Calculated properties

As measured, GeS2 (I-42d) has a volume of 22.88 Å³/atom (diffraction).
Task: estimate the rev-vdW-DF2 result for 1T-GeS2 (space group P-3m1).
Answer: average volume per atom 20 Å3/atom

Task: estimate the r2SCAN+D3(BJ)-ATM result for Ba2LaTaO6 (space group R-3) (-3% biaxial strain in the (0001) plane, other dimensions held) (remark: without LO-TO splitting).
Answer: maximum zone-center phonon frequency (no LO-TO splitting) 852 cm⁻¹